Calculated properties

Within rev-vdW-DF2, GaAl₂SrSi in I4mm, No. 107 is found to have a mean atomic volume of 20.8 Å³ per atom.

Within DFT (PBEsol), SnAgMg in F4̄3m, No. 216 is found to have a mean atomic volume of 22.3 Å³ per atom.

V₃TiCN₃ in Pm3̄m, No. 221 was studied in rMS-RPBEl, where its mean atomic volume equals 9.0 Å³ per atom.

Ta2AlC MAX phase in P63/mmc (-2.4% biaxial strain in the (10-10) plane) was studied in DFT (PBEsol), where its mean atomic volume equals 13.7 Å³ per atom.

AgCu₂W in P4/mmm, No. 123 was studied in vdW-DF3-opt1, where its mean atomic volume equals 13.9 Å³ per atom.

B₅N₂P₂As in R3m, No. 160 was studied in hybrid DFT (HSE06), where its mean atomic volume equals 9.7 Å³ per atom.

WTa₇ in Cmmm, No. 65 was studied in DFT (PBEsol), where its mean atomic volume equals 17.4 Å³ per atom.

Sn₄SiGe₃ in Pmm2, No. 25 was studied in hybrid DFT (HSE06), where its mean atomic volume equals 28.3 Å³ per atom.

AsP₃O₄F₄ in P1, No. 1 was studied in rVV10, where its mean atomic volume equals 16.0 Å³ per atom.

Within DFT (r2SCAN), SnGe₃Si₆ in Imm2, No. 44 is found to have a mean atomic volume of 22.1 Å³ per atom.

Within DFT (PBEsol), Si (elemental silicon) in Ia3̄, No. 206 is found to have a mean atomic volume of 18.0 Å³ per atom. Measurements on it find a volume of 18.26 Å³/atom (diffraction).

Within DFT (PBEsol), V₂LuErO₈ in I4̄, No. 82 is found to have a mean atomic volume of 11.3 Å³ per atom.